First-principles data

PBE+D3(BJ) gives Be1 S2 Sn1 (#8) a compression modulus of 29 GPa.
MEAM (force field) gives LiMg2 (P-62m) a compression modulus of 26 GPa.
PBE predicts that Ba1 Na2 S2 (#164) has a compression modulus of 34 GPa.
PET-OMat-S (machine-learned potential) predicts that In5SbAs4 (I-4m2) has a compression modulus of 46 GPa.
MACE-MPA-0 (machine-learned potential) predicts that Co1 Mn1 Pd1 (#107) (remark: not the ground state; doubtful: it relaxed to a cell whose proportions differ from the given one's by over 8%) has a compression modulus of 130 GPa.
r2SCAN gives Bi1 Na1 O6 Ti2 (#99) a compression modulus of 74 GPa.
GFN1-xTB (tight binding) gives Nb (#229) a compression modulus of 101 GPa. Measurements on Nb (Im-3m) find a bulk modulus of 170 GPa.
MACE-MPA-0 (machine-learned potential) gives H1 Rb1 (#225) (on the lattice of KH) a compression modulus of 26 GPa. Measurements on unstrained H1 Rb1 (6-coordinated) find a bulk modulus of 10 GPa.
PET-OMAD-S (machine-learned potential) gives Si2 Sr1 (#213) a compression modulus of 58 GPa. Measurements on Si2 Sr1 (P4132) find a bulk modulus of 50.3 GPa (Si2 Sr1 type).
MACE-MPA-0 (machine-learned potential) predicts that Br2 Sr1 (#225) (on the lattice of SrCl2) has a compression modulus of 67 GPa.
GFN1-xTB (tight binding) gives Al2 As1 P1 (#216) a compression modulus of 69 GPa.
SevenNet-0 (machine-learned potential) gives Hf1 Nb2 Si8 Ti1 (#8) a compression modulus of 144 GPa.